Calculated properties

## B20 RuGe in P213
r²SCAN results
formation energy: -0.26 eV per atom

## cubic PtLi2Sb in No. 216
GGA-PBEsol results
formation energy: -0.68 eV per atom

## orthorhombic Ti2HoKO6 in No. 57
r²SCAN results
formation energy: -3.33 eV per atom

## Cs2BiBr6 in Fm-3m
r2SCAN+rVV10 results
formation energy: -1.32 eV per atom

## SrTiGeO5 in Cc
r²SCAN results
formation energy: -2.86 eV per atom

## orthorhombic OsMo2 in No. 63
r²SCAN results
formation energy: 0.22 eV per atom

## alpha-TiNI in Pmmn
rev-vdW-DF2 results
formation energy: -1.26 eV per atom

## rock-salt RbH in No. 225
r2SCAN+rVV10 results
formation energy: -0.28 eV per atom
experiment: formation enthalpy = -52.3 kJ/mol (powder, tabulated standard enthalpy of formation)

## cubic Be5Pd in No. 216
r2SCAN+rVV10 results
formation energy: -0.31 eV per atom

## tetragonal AlTh2H5 in No. 140
r2SCAN+rVV10 results
formation energy: -0.41 eV per atom

## SbAsO3 in Pc
HSE06+D3 results
formation energy: -1.23 eV per atom

## BaPt2Cd2 in I4/mmm
r2SCAN+rVV10 results
formation energy: -0.63 eV per atom